Benchmark for Na2Hf(OH)6 (R-3)

Volume
- calculated, r²SCAN+rVV10: 9.42 Å³/atom
- expt.: 9.84 Å³/atom (diffraction)